Calculations on Sr2HfS4 (space group I4/mmm, No. 139) with optPBE-vdW yield a lowest optical phonon at the zone centre (negative if imaginary) of -49.59 cm⁻¹.
With r²SCAN, we obtain for ordered Ga0.5Al0.25In0.25P (space group Cm, No. 8) a volume of 21.9 Å³ per atom.
With sX-LDA, we obtain for Al7P4As3 (space group R3m) a calculated band gap of 1.73 eV.
Calculations on Sc2HfIr2 (space group P-3m1) (+0.75% uniaxial strain along [11-20]) with HSE12s yield a density of states within about 0.2 eV of the Fermi level of 0.543 states/eV per atom, an energy relative to the unstrained cell of 0.524 meV/atom and a uniaxial stress, positive in tension of 0.978 GPa.
With r²SCAN, we obtain for Cd2HgZn3S6 (space group P3m1, No. 156) ((10-10) plane strained biaxially by +1%) (remark: without LO-TO splitting) a top optical phonon of 334 cm⁻¹.
With r²SCAN, we obtain for ordered LiIn0.5Al0.5Se0.5S1.5 (space group P1, No. 1) a density of 3.109 g/cm³, a mean distance to the nearest neighbour of 2.349 Å, a lattice constant a of 5.683 Å, a lattice constant b of 5.741 Å, a lattice constant c of 6.728 Å and a mean distance from Se to its 4 nearest neighbours of 2.512 Å.
Calculations on CsPbCO3F (space group P-6m2, No. 187) (biaxially strained by +1.5% in the (0001) plane, cell otherwise fixed) with HSE yield a calculated smallest direct gap of 5.120 eV, an energy relative to the unstrained cell of 2.669 meV/atom and a mean in-plane stress, positive in tension of 1.496 GPa.
With MACE-MPA-0 (machine-learned potential), we obtain for Na2TiWN4 (space group I-4) an energy of formation of -0.83 eV per atom.
With r2SCAN+D3(BJ), we obtain for ordered Cs0.2Na0.8H (space group C2/m, No. 12) a mean electronic relative permittivity of 2.880 and a long-wavelength refractive index (mean over directions) of 1.697.
With HSE, we obtain for CuInCl4 (space group I-4, No. 82) (remark: doubtful: it relaxed to a cell whose proportions differ from the given one's by over 8%) a mean electron mass of 0.56 electron masses.
With GGA-PBEsol, we obtain for SrHfCuAs2 (space group I-4m2) a volume of 21.6 Å³ per atom.
Calculations on Hf2TiN3 (space group I4/mmm) with HSE yield a calculated band gap of 0.00 eV.
With DFT-LDA, we obtain for cristobalite-type AlPO4 (space group I-4, No. 82) ((001) plane strained biaxially by -3%) a calculated smallest direct gap of 5.788 eV.
With TM, we obtain for Ta2TiFe3Co3Si3 (space group Imm2) a calculated band gap of 0.00 eV.
With r²SCAN, we obtain for LaMgPtGe2 (space group I-4m2, No. 119) a density of states within about 0.2 eV of the Fermi level of 0.255 states/eV per atom, a Drude plasma energy (mean over directions) of 3.900 eV, a Drude plasma energy (in the basal plane) of 4.046 eV, a Drude plasma energy (along c) of 3.588 eV, a resistivity times mean free path, ρλ (mean over directions) of 22.56 10⁻¹⁶ Ω m² and a resistivity times mean free path, ρλ (in the basal plane) of 22.30 10⁻¹⁶ Ω m².
Calculations on SrNi (space group P63/mmc, No. 194) with HSE03 yield a calculated band gap of 0.00 eV.
With GGA-PBEsol, we obtain for ScIrCoAl (space group F-43m, No. 216) an energy of formation of -0.76 eV per atom.
With HSEsol, we obtain for VAu2 (space group Cmcm, No. 63) a density of states within about 0.4 eV of the Fermi level of 0.312 states/eV per atom and a largest spin moment on one atom of 2.425 μB.
Calculations on spinel Mg2GeO4 (uniaxially strained by +3.6% along [001]) with r²SCAN (remark: without LO-TO splitting) yield a top optical phonon of 754 cm⁻¹. In the lab, unstrained Mg2GeO4 (Fd-3m) shows a highest zone-centre phonon of 777 cm⁻¹ (powder, Raman).
Calculations on CuZn2GaTe4 (space group I-42m, No. 121) (biaxially strained by +1.6% in the (100) plane, cell otherwise fixed) with GLLB-SC yield a calculated band gap of 1.16 eV.
Calculations on ZrPt2Zn (space group P4/mmm) with HSE yield a density of states within about 0.2 eV of the Fermi level of 0.351 states/eV per atom, a mean Fermi velocity of 6.399 10⁵ m/s, a shear modulus (Hill average) of 65.17 GPa, a Young's modulus (Hill average) of 175.1 GPa, an elastic constant C11 of 237.5 GPa and an elastic constant C12 of 162.8 GPa.
Calculations on Cd2SiO4 (space group C2/m, No. 12) with HISS+SOC yield a calculated smallest direct gap of 3.496 eV.
With r²SCAN, we obtain for Ga5N3O3 (space group Pmm2, No. 25) a mean electron mass of 0.24 electron masses.
With rev-vdW-DF2, we obtain for TiGeO4 (space group I-4m2) (+2.4% biaxial strain in the (001) plane, other dimensions held) a calculated band gap of 2.39 eV.
Calculations on Sr8RuIr3 (space group Pm-3m, No. 221) with OFR2 yield a volume of 30.8 Å³ per atom.
Calculations on BaAl2S4 (space group Ama2) with MACE-MPA-0 (machine-learned potential) yield a volume of 26.7 Å³ per atom.
Calculations on MoSi5C6 (space group P3m1) with GGA-PBEsol yield a lowest optical phonon at the zone centre (negative if imaginary) of 88.48 cm⁻¹.
Calculations on LaIn2BiTe2S2 (space group P2/m, No. 10) with r²SCAN yield a mean distance from Te to its 6 nearest neighbours of 3.202 Å and a mean distance from S to its 6 nearest neighbours of 3.228 Å.
With r²SCAN, we obtain for ordered Hf0.5Zr1.5P (space group I4mm, No. 107) (in the HfTi3P2 lattice) a calculated band gap of 0.00 eV.
Calculations on Cs2KAlH6 (space group Fm-3m, No. 225) with GGA-PBEsol (remark: without LO-TO splitting) yield a top optical phonon of 1490 cm⁻¹.
With r²SCAN, we obtain for PdAgO2 (space group P2/m, No. 10) a mean distance from Pd to its 4 nearest neighbours of 2.013 Å.
Calculations on B3As2Bi (space group P3m1, No. 156) with GGA-PBEsol yield a volume of 15.7 Å³ per atom.